First-principles data

## In1 Te1 [R3m, #160]
r2SCAN+D3(BJ) results
cell volume per atom: 36 Å^3/atom
measured: In1 Te1 (Fm-3m): volume 29.22 Å³/atom (diffraction)

## Ag2 Mn1 S3 Se1 Si1 [Cm, #8]
r2SCAN results
heat of formation: -0.6 eV/atom

## P1 Pt4 Si1 [R-3m, #166]
TM results
calculated VBM–CBM gap: 0.0 eV

## Ag1 Cd1 H6 Rh1 [F-43m, #216]
sX-LDA results
calculated smallest direct gap: 3.913 eV

## β-TaNO [P21/c], +1.6% biaxial strain in the (010) plane
PET-OMAD-S+D3(BJ) (machine-learned potential) results
ΔE vs. the undeformed cell: 7.926 meV per atom
mean biaxial stress (tension positive): 7.523 GPa

## Mg1 N1 Sc1 Y2 [P4/mmm, #123]
r2SCAN results
heat of formation: -0.9 eV/atom

## Ge2 Nb2 Ta1 Ti1 [P4mm, #99]
r2SCAN-L results
cell volume per atom: 17 Å^3/atom

## Al2 Mg2 Se1 Te4 [P-3m1, #164], -0.5% axial strain in the [1-100] direction
r2SCAN+D3(BJ) results
ΔE vs. the undeformed cell: 0.144 meV per atom
uniaxial normal stress (compression negative): -0.327 GPa

## Pt4Hg [R-3m]
r2SCAN+D3(BJ)-ATM results
heat of formation: 0.1 eV/atom

## S3 Se1 Sn1 Zn2 [Cm, #8]
PET-OMat-S (machine-learned potential) results
VRH shear modulus G: 21.99 GPa
Young's modulus (Voigt–Reuss–Hill average): 54.31 GPa
maximum zone-centre phonon frequency ω<sub>max</sub> of the modelled cell: 325.5 1/cm
formation energy referenced to the I-42m phases of Zn<sub>2</sub>SnSe<sub>4</sub> and Zn<sub>2</sub>SnS<sub>4</sub>: 2.789 meV per atom
Voigt-Reuss-Hill Poisson ratio ν<sub>VRH</sub>: 0.235
speed of sound (longitudinal, polycrystalline): 3.904 km/s

## Cs2 Na2 S3 Se1 Zr1 [P1, #1]
PBEsol results
static k value: 6

## As2 Cr3 O2 Sr2 [I-4m2, #119], under biaxial strain of -3% in the (001) plane
HSEsol results
net spin moment: 0.4 μ_B/atom

## Hf1 S4 Se2 Zr2 [P-3m1, #164]
r2SCAN results
calculated VBM–CBM gap: 0.9 eV

## Hf1 Hg1 Te2 [P3m1, #156]
HSE06 results
remark: doubtful: it includes the strain energy of another functional's geometry
heat of formation: -0.7 eV/atom

## Ag4 Au1 Sn1 [C2, #5], -3.6% uniaxial deformation along [001], cell otherwise fixed
PET-MAD-S 1.6 (machine-learned potential) results
ΔE vs. the undeformed cell: 11.48 meV per atom
uniaxial normal stress (compression negative): -5.860 GPa

## ScMg2Sb [P4/mmm]
r2SCAN results
phonon contribution to the basal-plane electrical resistivity at 300 K: 17.44 micro-ohm cm
phonon-limited electrical resistivity ρ<sub>c</sub> at 300 K: 20.35 micro-ohm cm
λ: 0.382
electronic mean free path at T = 300 K: 7.115 nm

## Cd3Mg2S5 [I-4m2]
PET-OMAD-S (machine-learned potential) results
average κ<sub>L</sub> at 300 K: 8.088 W/mK
lattice thermal conductivity κ<sub>⊥</sub> (normal to c) at 300 K: 9.434 W/mK
orientation-averaged phonon thermal conductivity at 300 K for isotopically pure material: 8.280 W/mK

## O2 Si1 [Cc, #9], under biaxial strain of +0.8% in the (010) plane
mBEEF results
cell volume per atom: 16 Å^3/atom
measured: unstrained O2 Si1 (Cc): volume 14.74 Å³/atom (diffraction)

## Cu2 Fe1 Pd1 [P4mm, #99], +1% axial strain in the [100] direction
r2SCAN results
lowest optical phonon frequency at Γ (imaginary shown as negative): 116.3 1/cm

## Mg1 S4 Te1 Zn4 [R3m, #160]
HSEsol+SOC results
calculated VBM–CBM gap: 0.8 eV

## Li1 N1 Se1 Th1 [R-3m, #166]
r2SCAN results
heat of formation: -1.9 eV/atom

## Cs2Al2Se3S [Pm]
r2SCAN results
heat of formation: -1.4 eV/atom

## Ge5 Si1 [I-4m2, #119]
r2SCAN results
remark: without LO-TO splitting
highest optical phonon frequency at Γ: 400 1/cm

## As1 Br1 S1 [P6<sub>3</sub>mc, #186]
rev-vdW-DF2 results
lowest optical phonon frequency at Γ (imaginary shown as negative): 23.30 1/cm